First-principles data

BLYP gives orthorhombic cobalt monoboride [Pnma, orthorhombic] a Co spin moment of 0.00 μ_B. r2SCAN+D3 predicts that YCo3B2 [P6/mmm] has a Co spin moment of 0.60 μ_B. In experiments on Co3Sn2S2 (R-3m), the ordered moment is 0.28 μB (rhombohedral shandite, single crystal, for Co, 8 K, elastic neutron scattering). DFT-LDA gives rhombohedral Co₃Sn₂S₂ [R3̄m, rhombohedral] a Co spin moment of 0.26 μ_B. r²SCAN gives inverse spinel cobalt gallate [Imma, orthorhombic] a Co spin moment of 2.53 μ_B. As measured, Co2MnSi (Fm-3m) has an ordered moment of 0.75 μB (Heusler, for Co) and an ordered moment of 3.6 μB (L21, for Mn). B3LYP predicts that L21 Co₂MnSi has a Co spin moment of 1.06 μ_B and a Mn spin moment of 3.34 μ_B. r2SCAN+D4 predicts that CoGa3 [P42/mnm] has a Co spin moment of 0.00 μ_B. LAK predicts that spinel CoCr2O4 [Fd-3m] has a Co spin moment of 2.48 μ_B and a Cr spin moment of 2.47 μ_B. AM05 predicts that cubic cobalt diselenide has a Co spin moment of 0.00 μ_B. Experimentally, CoTiO3 (R-3) has an ordered moment of 3.08 μB (ilmenite, for Co, 1.5 K, neutron powder diffraction). AM05 gives ilmenite cobalt(II) titanate a Co spin moment of 2.43 μ_B. When Co4Nb2O9 (P-3c1) is measured, the ordered moment is 2.32 μB (trigonal, for Co, neutron diffraction). HSE06+D3 gives corundum-type Co₄Nb₂O₉ (remark: D3 may have made this false) a Co spin moment of 2.60 μ_B. HSE06+D3 predicts that Co2VGa [Fm-3m] has a Co spin moment of 1.45 μ_B and a V spin moment of 0.52 μ_B. GGA-PBEsol predicts that full-Heusler Co₂FeGa has a Co spin moment of 1.20 μ_B and a Fe spin moment of 2.73 μ_B.